{"compound": "Cs2AuAs", "space_group": "Cmcm", "system": "-0.75% biaxial strain in the (001) plane", "method": "DFT-r2SCAN", "average volume per atom [Å³ per atom]": 36.7}
{"compound": "RuCo2Ag", "space_group": "P3m1", "system": "at 6 GPa", "method": "DFT-r2SCAN", "average volume per atom [Å³ per atom]": 12.8}
{"compound": "SrAuSb", "space_group": "P-6m2", "method": "optB88-vdW", "average volume per atom [Å³ per atom]": 28.9, "observed": "SrAuSb (P63/mmc): volume 27.40 Å³/atom (diffraction)"}
{"compound": "CaGa2O4", "space_group": "Fd-3m", "method": "PET-OMAD-S (machine-learned potential)", "average volume per atom [Å³ per atom]": 11.7, "observed": "CaGa2O4 (P21/c): volume 13.29 Å³/atom (diffraction)"}
{"compound": "CsRbHOCl", "space_group": "P1", "system": "biaxially strained by -0.75% in the (001) plane", "method": "DFT-r2SCAN", "average volume per atom [Å³ per atom]": 27.1}
{"compound": "MgScIrSi", "space_group": "F-43m", "method": "MS0", "average volume per atom [Å³ per atom]": 15.4}
{"compound": "MgTi2O4", "space_group": "Fd-3m", "system": "uniaxial strain ε = +2% along [001]", "method": "DFT-r2SCAN", "average volume per atom [Å³ per atom]": 10.8}
{"compound": "NaZnSeH", "space_group": "R-3m", "system": "biaxially strained by -0.75% in the (11-20) plane", "method": "DFT-PBEsol", "average volume per atom [Å³ per atom]": 17.8}